DFT results

At the HSE06@PBE level, Sn2GeSi7 (Cm) (+2% biaxial strain in the (010) plane) shows a computed energy band gap of 0.69 eV.
At the GW (G₀W₀@PBE) level, B1 yttrium mononitride shows a computed energy band gap of 0.69 eV. In the lab, it shows a band gap of 1.5 eV.
At the PBEsol level, wurtzite gallium bismuthide (external pressure of 2 GPa) shows a computed energy band gap of 0.00 eV.
At the PBE level, Ta3NbCo8 (R3m) (+1.5% biaxial strain in the (0001) plane) shows a computed energy band gap of 0.00 eV.
At the LDA level, trigonal magnesium germanium nitride (P3m1, trigonal) (-1.5% strain applied along the [0001] axis) shows a computed energy band gap of 0.40 eV. In experiments on MgGeN2 (Pna21), the band gap is 4.28 eV (film, optical transmittance).
At the GW (G₀W₀@PBE) level, CuAu-ordered GaAlN2 (ε = -3% along [001], all other strain components zero) shows a computed energy band gap of 4.62 eV.
According to r²SCAN, rhombohedral ScZnInO4 (R3m, rhombohedral) (+0.75% (11-20) biaxial strain) has a computed energy band gap of 2.23 eV.
According to PBEsol, monoclinic Au2AgSn (C2/m, monoclinic) (external pressure of 0.5 GPa) has a computed energy band gap of 0.00 eV.
According to GW (G₀W₀@PBEsol), rhombohedral magnesium metasilicate (R3c, rhombohedral) has a computed energy band gap of 7.74 eV. As measured, MgSiO3 (enstatite, Pbca) has a band gap of 8.8 eV (300 K, normal-incidence specular reflectance).
According to PBE, orthorhombic SrMn2O4 (Fddd, orthorhombic) (constrained to the CaMn2O4 lattice) has a computed energy band gap of 1.45 eV.
According to B3LYP, trigonal MgZnO2 (P3m1, trigonal) has a computed energy band gap of 3.75 eV. As measured, Mg0.5Zn0.5O (alloy) has a band gap of 4.5 eV (film).
At the HSE06 level, trigonal yttrium(III) iodide (P-31m, trigonal) (constrained to the BiI3 lattice) shows a computed energy band gap of 3.63 eV.